Simulation summary

Crystal & Symmetry & Case & Functional & Remark & Result & lab value \\
\hline
Si-I(111) & - & 9.5 Å film, hydrogen-capped & HSE06 hybrid DFT & - & VBM depth below vacuum 5.23 eV & - \\
WO3 & Pm-3m & neutral W vacancy, 32-atom cell, W-rich & r2SCAN meta-GGA & doubtful: it includes the strain energy of another functional's geometry & defect formation enthalpy ΔH$_f$ 19.21 eV & - \\
ScAlO3 & C2/m & - & SevenNet-0 (machine-learned potential) & - & mean atomic volume 11.6 Å³ per atom & ScAlO3 (Pnma): volume 9.30 Å³/atom (293 K, diffraction) \\
Sc$_2$TiSiO$_7$ & #8 & - & DFT-LDA & - & lattice constant a 6.345 angstrom; b 8.552 angstrom; c lattice constant 4.904 angstrom; density 3.540 g/cc; average nearest-neighbor distance 1.763 angstrom; angle β between the conventional lattice vectors a and c 101.6 degrees & - \\